| crystal | space group | system | method | remark | result | experimental value |
|---|---|---|---|---|---|---|
| Sr2RuTlO6 | C2/m | La substituting for Sr, 1 in 6 | HSE06 | not the ground state | calculated largest gap near E$_{F}$ 0.833 eV; calculated gap between the highest occupied and lowest unoccupied levels 0.000 eV; M$_{tot}$ per cell 8 Bohr magnetons; largest local spin magnetic moment μ$_{spin}$ 2.044 Bohr magnetons | - |
| Cs5Nb2S4Cl9 | Immm | V substituting for Nb, 1 in 4 | r²SCAN+rVV10 | - | calculated largest gap near E$_{F}$ 1.462 eV; calculated gap between the highest occupied and lowest unoccupied levels 1.462 eV | - |
| hexagonal Ba$_{3}$LaRu$_{2}$O$_{9}$ | P6$_{3}$/mmc, #194 | neutral Ag interstitial, 30-site supercell | HSE03 | doubtful: the run may have ended in a false, metastable or unconverged electronic or spin state | calculated largest gap near E$_{F}$ 0.596 eV; calculated gap between the highest occupied and lowest unoccupied levels 0.000 eV | - |
| cubic double perovskite strontium aluminum tantalate | - | - | HSE06 | - | calculated largest gap near E$_{F}$ 5.230 eV; calculated gap between the highest occupied and lowest unoccupied levels 5.230 eV | - |
| wolframite-type scandium tantalate | - | Se dopant on a Sc site, 1-in-4 replacement | DD-r²SCANH | doubtful | calculated largest gap near E$_{F}$ 2.817 eV | - |
| orthorhombic Ba$_{2}$WO$_{5}$ | Pnma, #62 | Sc dopant on a W site, 1-in-4 replacement | PBEsol | - | calculated largest gap near E$_{F}$ 2.215 eV; calculated gap between the highest occupied and lowest unoccupied levels 0.000 eV | undoped Ba2WO5 (Pnma): band gap = 3.9 eV (powder, UV-vis diffuse reflectance) |
| ordered Sb$_{2}$S$_{0.5}$Te$_{2.5}$ | - | neutral S-on-Sb antisite (site 3 of 4) in a sheet, 20-site supercell | PBEsol | - | calculated largest gap near E$_{F}$ 0.595 eV; calculated gap between the highest occupied and lowest unoccupied levels 0.000 eV | - |
| Zn3WN4 | Pmn21 | Bi substituting for Zn (site 2 of 2), 1 in 12 | HSE06 | - | calculated largest gap near E$_{F}$ 1.371 eV; calculated gap between the highest occupied and lowest unoccupied levels 0.715 eV; M$_{tot}$ per cell 1 Bohr magnetons; largest local spin magnetic moment μ$_{spin}$ 0.137 Bohr magnetons | undoped Zn3WN4 (Pmn21): band gap = 4.0 eV (powder, diffuse reflectance) |
| Ga3Al2N5 | Imm2 | Zn substituting for Ga (site 1 of 2), 1 in 15 | HSE06 | - | calculated largest gap near E$_{F}$ 3.579 eV; calculated gap between the highest occupied and lowest unoccupied levels 0.000 eV | Al0.4Ga0.6N (alloy, wurtzite, P63mc): band gap = 4.22 eV (film, 295 K, optical transmission) |
| rhombohedral GaAl$_{6}$P$_{2}$As$_{5}$ | R3m, #160 | Si dopant on an Al site (site 6 of 6), 1-in-18 replacement | PBE0 | doubtful: the k-mesh, or the interpolation on it, may be too coarse | calculated largest gap near E$_{F}$ 1.600 eV; M$_{tot}$ per cell 1 Bohr magnetons; largest local spin magnetic moment μ$_{spin}$ 0.097 Bohr magnetons | - |
| K2ZnBr4 | P21/m | neutral K vacancy (site 2 of 2), 28-atom cell | HSE06 | - | calculated largest gap near E$_{F}$ 5.040 eV; calculated gap between the highest occupied and lowest unoccupied levels 0.000 eV | - |
| HfSn3S6Se2 | C2/m | neutral F interstitial, 24-atom cell | HLE16 | - | calculated largest gap near E$_{F}$ 0.761 eV; calculated gap between the highest occupied and lowest unoccupied levels 0.000 eV | - |
| α-lithium oxide | - | - | sX-LDA | - | calculated largest gap near E$_{F}$ 6.518 eV; calculated gap between the highest occupied and lowest unoccupied levels 6.518 eV | band gap = 8.0 eV (single crystal) |
| cubic Mg$_{2}$C (dimagnesium carbide) | Fm-3m, #225 | Rh dopant on a Mg site, Rh doping level: 3.85% | EV93 | doubtful: the cell's symmetry or starting geometry may have kept it from a lower structure | calculated largest gap near E$_{F}$ 0.298 eV; calculated gap between the highest occupied and lowest unoccupied levels 0.065 eV | - |
| trigonal RaAlO$_{6}$I | P312, #149 | neutral I self-interstitial, 27-site supercell | HSE06 | doubtful: the cell's symmetry or starting geometry may have kept it from a lower structure | calculated largest gap near E$_{F}$ 1.975 eV; calculated gap between the highest occupied and lowest unoccupied levels 1.692 eV; M$_{tot}$ per cell 1 Bohr magnetons; largest local spin magnetic moment μ$_{spin}$ 0.597 Bohr magnetons | - |
| triclinic Al$_{7}$As$_{2}$Sb$_{5}$ | P1, #1 | neutral Sb-on-Al antisite (site 7 of 7), 42-site supercell | r²SCAN+D3(BJ)-ATM | - | calculated largest gap near E$_{F}$ 0.292 eV; calculated gap between the highest occupied and lowest unoccupied levels 0.000 eV | - |
| trigonal Hf$_{2}$PtS$_{5}$Se | P3m1, #156 | - | vdW-DF3-opt1 | - | calculated largest gap near E$_{F}$ 0.523 eV; calculated gap between the highest occupied and lowest unoccupied levels 0.523 eV | - |
| zinc-blende beryllium sulfide | - | - | r²SCAN0 | - | calculated largest gap near E$_{F}$ 5.056 eV; calculated gap between the highest occupied and lowest unoccupied levels 5.056 eV | band gap = 5.5 eV |
| trigonal Ba$_{2}$Bi$_{2}$Se$_{5}$ | P-3m1, #164 | Te dopant on a Se site (next to 3 Bi), 1-in-20 replacement | PBEsol | - | calculated largest gap near E$_{F}$ 0.374 eV; calculated gap between the highest occupied and lowest unoccupied levels 0.374 eV | - |
| MgTiNb2O8 | C2 | - | mBJ | - | calculated largest gap near E$_{F}$ 3.476 eV; calculated gap between the highest occupied and lowest unoccupied levels 3.476 eV | - |
| tetragonal BaMgLaRuO$_{6}$ | I-4, #82 | - | evGW0@r²SCAN | not the ground state | calculated largest gap near E$_{F}$ 2.355 eV; calculated gap between the highest occupied and lowest unoccupied levels 2.355 eV | - |
| tetragonal Bi$_{2}$O$_{2}$Se (bismuth oxyselenide) | I4/mmm, #139 | Nb dopant on a Bi site, 1-in-10 replacement | SCAN0 | doubtful: the moment doesn't fit the electron count, so bands are partly filled on this k-mesh | calculated largest gap near E$_{F}$ 0.482 eV; calculated gap between the highest occupied and lowest unoccupied levels 0.000 eV; M$_{tot}$ per cell 1.75 Bohr magnetons; largest local spin magnetic moment μ$_{spin}$ 1.335 Bohr magnetons | - |
| perovskite calcium titanate | Pnma, #62 | In dopant on a Ca site, 1-in-8 replacement | TM | - | calculated largest gap near E$_{F}$ 2.736 eV; calculated gap between the highest occupied and lowest unoccupied levels 0.000 eV | undoped CaTiO3 (orthorhombic perovskite, Pnma): band gap = 3.62 eV (powder, 300 K, UV-vis diffuse reflectance) |
| triclinic NbSe$_{2}$Cl$_{2}$ | P-1, #2 | W dopant on a Nb site, 1-in-6 replacement | LDA | doubtful: the moment doesn't fit the electron count, so bands are partly filled on this k-mesh | calculated largest gap near E$_{F}$ 0.472 eV; calculated gap between the highest occupied and lowest unoccupied levels 0.000 eV | - |